## C28H10F10 (P-1, #2)
r2SCAN+rVV10 results
V/N: 11.2 Å^3/atom
expt.: volume 11.82 Å³/atom (160 K, diffraction)

## NaB3O7H4 (C2/c, #15)
DFT (r2SCAN) results
V/N: 9.1 Å^3/atom
expt.: volume 9.30 Å³/atom (diffraction)

## CuBa (P63/mmc, #194)
r2SCAN+rVV10 results
V/N: 34.8 Å^3/atom

## H2SO4 (C2/c, #15)
r2SCAN+rVV10 results
V/N: 10.4 Å^3/atom
expt.: volume 11.15 Å³/atom (diffraction)

## Tl3KRb2F6 (C2/m, #12)
DFT (r2SCAN) results
V/N: 21.4 Å^3/atom

## ZnFeO(AsO4) (P212121)
r2SCAN+U results
V/N: 12.7 Å^3/atom

## Ta5S8 (P312, #149)
r2SCAN+rVV10 results
V/N: 18.2 Å^3/atom

## Sc3Pd12Al (P4/mmm)
DFT (r2SCAN) results
V/N: 15.4 Å^3/atom

## UGaBr6 (C2/m, #12)
r2SCAN+rVV10 results
V/N: 34.1 Å^3/atom

## CeTeCl (Pnma, #62)
r2SCAN+rVV10 results
V/N: 27.5 Å^3/atom

## CaBiRh2O6 (R3)
DFT (r2SCAN) results
V/N: 11.9 Å^3/atom

## Mg2BaGe2 (P4/nmm, #129)
DFT (r2SCAN) results
V/N: 24.8 Å^3/atom
expt.: Mg2BaGe2 (I4/mmm): volume 24.71 Å³/atom (diffraction)